Computed values

| compound | space group | system | theory | remark | result | lab value |
|---|---|---|---|---|---|---|
| Hf2NS | P63/mmc | - | SOGGA | - | enthalpy of formation -1.73 eV atom⁻¹ | - |
| VLuO4 | P2/c | - | DFT-PBEsol | - | V/N 10.8 Å3/atom | VLuO4 (I41/amd): volume = 12.80 Å³/atom (298 K, diffraction) |
| SnAuLa | P63mc | +1% biaxial strain in the (0001) plane | DFT-HSE06 | - | theoretical band gap 0.00 eV | - |
| Pd2Ta | Cmcm | - | DFT-HSE06 | doubtful | enthalpy of formation -0.60 eV atom⁻¹ | - |
| InAgSe2 | P3m1 | - | HISS | - | theoretical band gap 0.00 eV | InAgSe2 (I-42d): band gap = 1.23 eV (approximate) |
| VHf4S6Se4 | P3m1 | on the lattice of Hf4ZrS6Se4 | rVV10 | - | electronic DOS in a window of about ±0.4 eV centered on the Fermi energy 0.237 states/eV per atom; degree of spin polarisation around EF 70.32 %; largest local spin magnetic moment μ_spin 1.300 μ_B | - |
| PdW3 | Pm-3n | - | mBEEF | - | electronic DOS in a window of about ±0.2 eV centered on the Fermi energy 0.874 states/eV per atom | - |
| ordered ZnS0.8Se0.2 | R3m | - | DFT-PBEsol | - | total (electronic + ionic) dielectric constant 9.3 | - |